Computed values

DFT (PBEsol) predicts that CrSe in P63/mmc (remark: not the ground state) has an atomic volume of 16.9 A^3/atom. Measurements on it find a volume of 17.97 Å³/atom (diffraction).
SevenNet-l3i5 (machine-learned potential) gives Ga4P3Sb in Amm2 an atomic volume of 22.8 A^3/atom.
DFT (PBEsol) gives Y$_3$C$_2$Br in P$\bar{3}$m1 ((0001) biaxial strain, ε = +0.75%) an atomic volume of 19.1 A^3/atom.
DFT (PBEsol) predicts that A15 Nb3Ga in Pm-3n has an atomic volume of 16.7 A^3/atom. When it is measured, the volume is 17.21 Å³/atom (diffraction).
MACE-MPA-0 (machine-learned potential) predicts that PbCdTe$_2$ in C2/m ((001) biaxial strain, ε = -0.5%) has an atomic volume of 31.8 A^3/atom.
CHGNet 0.3.0 (machine-learned potential) predicts that chalcopyrite AgGaS2 in I-42d has an atomic volume of 22.0 A^3/atom. When it is measured, the volume is 21.30 Å³/atom (diffraction).
r2SCAN meta-GGA gives rock-salt VC in Fm-3m (+2% biaxial strain in the (001) plane) an atomic volume of 9.2 A^3/atom. In experiments on unstrained VC (Fm-3m), the volume is 9.14 Å³/atom (diffraction).
DFT (PBEsol) predicts that SnSi5 in P3m1 has an atomic volume of 22.2 A^3/atom.
optB88-vdW predicts that CsCl-type ScAg has an atomic volume of 19.9 A^3/atom. As measured, ScAg (Pm-3m) has a volume of 19.86 Å³/atom (diffraction).
SevenNet-l3i5 (machine-learned potential) predicts that CrWCN in P3m1 has an atomic volume of 9.5 A^3/atom.
DFT (PBEsol) gives Cs3MoF6 in Fm-3m (at 15 GPa) an atomic volume of 17.5 A^3/atom.
SevenNet-l3i5 (machine-learned potential) predicts that Cs$_4$TlNbBr$_{12}$ in R$\bar{3}$m has an atomic volume of 41.2 A^3/atom.
PET-MAD-S 1.6 (machine-learned potential) predicts that TiNbSi$_4$ in Amm2 has an atomic volume of 14.4 A^3/atom.
PBE+U gives Sr3ZrMn2O9 in P63/mmc an atomic volume of 12.9 A^3/atom.
r2SCAN meta-GGA predicts that In2Ga3Al3N8 in Pm (-2% biaxial strain in the (001) plane) has an atomic volume of 11.7 A^3/atom.
BLYP gives L12 Pt$_3$Zn an atomic volume of 16.0 A^3/atom. In experiments on it, the volume is 14.75 Å³/atom (diffraction).